First-principles data

According to DFT (PBEsol), Ti2HfZrRh12 in I4/mmm, no. 139 has an electronic DOS in a window of about ±0.4 eV centered on the Fermi energy of 0.907 states/eV per atom. At the r2SCAN meta-GGA level, CsLaZnF6 in P312, no. 149 shows a heat of formation of -3.41 eV per atom. According to r2SCAN meta-GGA, Ba5YC6 in C2/m, no. 12 has a calculated electronic band gap of 0.00 eV. At the PET-OMat-S (machine-learned potential) level, Fe3Co in P2/m shows a Voigt–Reuss–Hill shear modulus of 87.38 GPa, a Young's modulus (Voigt–Reuss–Hill average) of 222.1 GPa, a VRH Poisson's ratio of 0.271, a polycrystalline longitudinal elastic wave velocity vl of 5.834 km s⁻¹, a polycrystalline transverse sound velocity of 3.270 km s⁻¹ and an elastic Debye temperature θD of 480.0 K. According to HISS, Sr2AsBr in R-3m, no. 166 has a conduction-band effective mass of 0.28 mₑ. At the r2SCAN meta-GGA level, RuCo2Ir2ZnGa2 in P4mm, no. 99 shows a density of 12.77 g/cc, an average nearest-neighbour interatomic distance of 2.523 Å, a unit-cell parameter a of 4.211 Å, a c-axis lattice parameter of 5.928 Å and an average of the 14 shortest interatomic distances from the Ru site of 2.754 Å. According to LDA (VWN), GdIn2 in P6/mmm has an electronic DOS in a window of about ±0.2 eV centered on the Fermi energy of 0.776 states/eV per atom, an average electron speed at the Fermi level of 3.590 10⁵ m/s, a spin polarization near the Fermi level of -48.57 % and a largest atomic spin magnetic moment of 6.980 μ_B. At the vdW-DF2 level, C18H12N4 in P-1 (remark: doubtful) shows a hole effective mass (harmonic mean over directions) of 0.934 mₑ. At the SevenNet-0 (machine-learned potential) level, Zr3PbO in Cmcm shows a lowest optical phonon frequency at Γ (imaginary shown as negative) of 65.01 cm⁻¹. At the r2SCAN meta-GGA level, α-Bi2O3 in P2_1/c, no. 14 (+4.5% biaxial strain in the (001) plane, other dimensions held) shows a strain energy Es of 21.09 meV atom⁻¹ and an average in-plane normal stress (+ tensile, − compressive) of 4.129 GPa. According to r2SCAN meta-GGA, RbUO3Cl in P2_1/m, no. 11 (+1% uniaxial strain along [100]) has an atomic volume of 21.3 Å3/atom. Measurements on unstrained RbUO3Cl (P21/m) find a volume of 20.88 Å³/atom (296 K, diffraction). At the HSE06 hybrid DFT level, AgAl3Bi2Se2 in P-4m2 (at 2 GPa) shows a unit-cell parameter a of 4.240 Å, a c-axis lattice parameter of 12.15 Å, a density of 5.812 g/cc, an average nearest-neighbour interatomic distance of 2.565 Å, a shortest bond length from Al to its first coordination sphere of 2.470 Å and a distance from Al to its farthest first-shell neighbor of 2.671 Å. At the MGGAC level, YbPt in Pm-3m, no. 221 (+2.4% biaxial strain in the (111) plane, other dimensions held) shows an electronic DOS in a window of about ±0.2 eV centered on the Fermi energy of 0.305 states/eV per atom and an average electron speed at the Fermi level of 3.766 10⁵ m/s. At the r2SCAN meta-GGA level, Pb2FeNbO6 in Fm-3m, no. 225 (+1.6% uniaxial strain along [110]) (remark: not the ground state) shows an atomic volume of 12.9 Å3/atom. At the PBEsol+DMFT level, CrS2 in Fmm2, no. 42 shows a largest long-lived d-shell local moment in the paramagnetic state of 0.056 μ_B and a largest instantaneous d-shell magnetic moment of 1.918 μ_B. At the r²SCAN+SOC level, KSbF6 in Fm-3m, no. 225 shows a conduction-band effective mass of 1.07 mₑ.